## HfTeHI in R3m, no. 160, +4.5% [1-100]/[0001] shear strain
DD-PBE0 results
calculated smallest direct gap: 2.570 eV

## Ag₂YAsO₄ in P2/m, no. 10
DFT (LDA) results
density of states within about 0.2 eV of the Fermi level: 0.073 states/eV per atom

## MoNbCN in C2/m, no. 12
DFT-r2SCAN results
volume: 10.8 Å³/atom

## C12H12Cl4N2Pt in P-1
DFT-PBEsol results
remark: doubtful: it includes the strain energy of another functional's geometry
formation energy: -0.19 eV/atom

## Ti₂Mn₂Rh₂AlGe in P-4m2, no. 115
DFT-PBEsol results
density of states within about 0.2 eV of the Fermi level: 0.856 states/eV per atom
spin polarisation near the Fermi level: -61.20 %
largest spin moment on one atom: 0.435 μB

## HfWO₅ in C2/m, no. 12, -0.5% [001] uniaxial strain
DFT-PBEsol results
energy relative to the unstrained cell: 0.169 meV/atom
uniaxial stress, positive in tension: -0.690 GPa

## HfNbTe4 in P-3m1
DFT-r2SCAN results
remark: doubtful: it includes the strain energy of another functional's geometry
formation energy: -0.72 eV/atom

## ordered HgTe₀.₅S₀.₅ in P1, no. 1, +3.6% [100] uniaxial strain
DFT-PBEsol results
volume: 27.3 Å³/atom

## CuGeO₃ in R3c, no. 161
DFT-r2SCAN results
volume: 9.5 Å³/atom
measured: CuGeO3 (Pmma): volume = 11.95 Å³/atom (diffraction)

## Ti2MnFePd2Al2 in P-4m2
MACE-MPA-0 (machine-learned potential) results
elastic constant C44: 81.95 GPa
Poisson's ratio (Hill average): 0.304
longitudinal speed of sound in a polycrystal: 5.506 km/s
transverse speed of sound in a polycrystal: 2.921 km/s
elastic Debye temperature: 404.8 K

## Tl₂PuCl₆ in P-3m1, no. 164
PET-OMat-S (machine-learned potential) results
lowest optical phonon at the zone centre (negative if imaginary): -41.22 cm⁻¹

## C15 HfW2 in Fd-3m
rVV10+SOC results
lowest optical phonon at the zone centre (negative if imaginary): 128.8 cm⁻¹

## Ni₂Pt₂Al₅Si₃ in Fmm2, no. 42
DFT (LDA) results
density of states within about 0.4 eV of the Fermi level: 0.322 states/eV per atom

## C2H6Zn in P21/c, at 6 GPa
PET-OMat-S+D3(BJ) (machine-learned potential) results
lowest optical phonon at the zone centre (negative if imaginary): 77.20 cm⁻¹

## Gd2B3C2 in Cmmm, +0.75% uniaxial strain along [001]
DFT-PBEsol results
longest distance from C to its first shell of neighbours: 1.532 Å
mean transverse strain: -0.172 %

## C₁₈H₁₀Cl₂O₂S₂ in P-1, no. 2, +0.75% [100] uniaxial strain
HSE06+D3 results
lattice constant a: 3.971 Å
lattice constant b: 8.841 Å
lattice constant c: 11.19 Å
density: 1.673 g/cm³
mean distance to the nearest neighbour: 1.264 Å
shortest distance from O to its first shell of neighbours: 1.224 Å
measured: C18H10Cl2O2S2 (P-1): a = 3.861, b = 8.825, c = 11.232 Å (single crystal, 130 K, single-crystal X-ray diffraction, on the paper's own axes)

## LiGeBiTe₃ in P3m1, no. 156
DFT-HSE06 results
volume: 28.7 Å³/atom

## Mn₂Zr₂CGe₂ in I4/mmm, no. 139
DFT-PBEsol results
remark: without LO-TO splitting
highest zone-center phonon frequency: 646 cm-1

## ordered Cd₀.₅Mg₀.₅S in I-42d, no. 122
DFT-PBEsol results
formation energy: -1.02 eV/atom

## ZrNiPdSi₂ in I-4m2, no. 119
SevenNet-0 (machine-learned potential) results
remark: without LO-TO splitting
highest zone-center phonon frequency: 527 cm-1

## orthorhombic AgCNS
DFT-PBEsol results
calculated smallest direct gap: 2.170 eV

## C₃H₆NSb in C2/c, no. 15, at a pressure of 2 GPa
DD-RSH-CAM results
calculated band gap: 5.32 eV

## Pd₃Pt₃Ge₈ in Pm, no. 6, Pm-ordered, unlike-pair fraction 75%
TM results
remark: doubtful: it includes the strain energy of another functional's geometry
energy relative to the P2/m order with 100% unlike pairs: -2.187 meV/atom

## SnI₂O₃S₂ in P3₁21, no. 152
r2SCAN+D3(BJ) results
density: 3.910 g/cm³
mean distance to the nearest neighbour: 1.953 Å
lattice constant a: 7.084 Å
lattice constant c: 14.21 Å
mean distance from the I site to its first shell of neighbours: 2.675 Å

## ZrTi₂Pt₃Si₃ in P3m1, no. 156
DFT-r2SCAN results
mean electron effective mass: 0.51 m_e

## Ba4NiTaO8 in Cmmm
DFT-HSE06 results
largest spin moment on one atom: 1.102 μB

## FePd₂Ni₅ in I4/mmm, no. 139
PET-OMat-S (machine-learned potential) results
remark: without LO-TO splitting
highest zone-center phonon frequency: 276 cm-1

## Y₂ScZn₆Al₆ in Fmmm, no. 69
DFT-PBEsol results
volume: 17.5 Å³/atom

## Fe₃CoAl₄ in P4/mmm, no. 123
DFT-PBEsol results
volume: 11.4 Å³/atom

## Pd5PbSb in P4/mmm
WC results
remark: doubtful: it includes the strain energy of another functional's geometry
formation energy: -0.29 eV/atom

## A15 V₃Co, +2% equibiaxial strain in (110), other strain components zero
DFT-r2SCAN results
mean distance to the nearest neighbour: 2.399 Å
shortest distance from V to its first shell of neighbours: 2.330 Å
longest distance from V to its first shell of neighbours: 2.887 Å

## BaHfPd2Sb2 in P-3m1
LAK results
density of states within about 0.2 eV of the Fermi level: 0.329 states/eV per atom